Computed values

YFe2Ga2C in P4/mmm
functional: SOGGA
cell volume per atom: 13.1 Å^3/atom

calcium titanate-type magnesium aluminum oxide, +0.75% uniaxial strain along [100]
functional: DFT-PBEsol
remark: without LO-TO splitting
ω_max(Γ): 786 cm^-1
experiment: unstrained MgAl2O4 (cubic spinel, Fd-3m): highest zone-centre phonon = 782 cm⁻¹ (single crystal, Raman spectroscopy)

MoRuGe in P-6m2
functional: PET-MAD-S 1.6 (machine-learned potential)
B0: 200 GPa

stannite Cu2CoGeSe4
functional: PBEsol+SOC
largest on-site spin moment: 1.780 μ_B
maximum absolute local orbital moment: 0.145 μ_B

SrBiBS4 in C2/m
functional: r2SCAN+D3(BJ)-ATM
remark: doubtful: it includes the strain energy of another functional's geometry
E_form: -1.13 eV/atom

B2 ruthenium monoaluminide in Pm-3m, +1.5% shear strain between [001] and [110]
functional: DFT-PBEsol
calculated bandgap energy: 0.00 eV
experiment: unstrained RuAl (Pm-3m): band gap = 0 eV (metallic, no gap)

ordered Ge0.5Sn0.5Te0.25S0.25Se0.5 in Cm
functional: DFT-PBEsol
remark: doubtful: the gap is so narrow that the bands may be crossed or inverted
calculated bandgap energy: 0.09 eV

RbK2P in Fm-3m
functional: PET-MAD-S 1.6 (machine-learned potential)
B0: 18 GPa